Calculations on zirconium titanate (ZrTiO4) (I-4m2, tetragonal) with LDA yield a mean electronic relative permittivity of 5.615, a long-wavelength refractive index (mean over directions) of 2.369 and a birefringence (extraordinary less ordinary index) of -0.156. In experiments on ZrTiO4 (Pbcn), the refractive index is 2.2 (film, at 500 nm). Calculations on Ca2H3PO6 (P-62m) with PBEsol+D3(BJ)-ATM yield a mean electronic relative permittivity of 3.276, a long-wavelength refractive index (mean over directions) of 1.810 and a birefringence (extraordinary less ordinary index) of 0.017. Calculations on zinc-blende CdS (F-43m) with GGA-PBEsol (remark: doubtful) yield a mean electronic relative permittivity of 6.428 and a long-wavelength refractive index (mean over directions) of 2.535. Experimentally, it has an electronic permittivity of 5.27 (zincblende) and a refractive index of 2.5 (hawleyite, at 589 nm). Calculations on Al3As2Sb (P3m1, trigonal) with GGA-PBEsol (remark: doubtful) yield a mean electronic relative permittivity of 10.69 and a long-wavelength refractive index (mean over directions) of 3.270. Calculations on rock-salt lithium iodide with GGA-PBE yield a mean electronic relative permittivity of 4.128, a long-wavelength refractive index (mean over directions) of 2.032 and a birefringence (extraordinary less ordinary index) of 0.000. In the lab, it shows an electronic permittivity of 3.8 (tabulated) and a refractive index of 1.906 (long-wavelength limit, n infinity). With LDA, we obtain for Ba2HfPbO6 (P4/mmm) (remark: doubtful) a mean electronic relative permittivity of 5.366 and a long-wavelength refractive index (mean over directions) of 2.317. Calculations on SiAs2O7 (P63/m) with GGA-PBE yield a mean electronic relative permittivity of 3.218, a long-wavelength refractive index (mean over directions) of 1.794 and a birefringence (extraordinary less ordinary index) of -0.001. Calculations on calcium sulfate (CaSO4) (F-43m, cubic) (+1% uniaxial strain parallel to [111]) with r²SCAN yield a mean electronic relative permittivity of 1.776, a long-wavelength refractive index (mean over directions) of 1.333 and a birefringence (extraordinary less ordinary index) of 0.002. As measured, unstrained CaSO4 (anhydrite, Cmcm) has an electronic permittivity of 2.5 (polycrystal, optical frequencies) and a size of the birefringence of 0.044 (single crystal, average value for the natural mineral). As measured, unstrained CaSO4 (orthorhombic, Cmcm) has a refractive index of 1.569 (single value listed).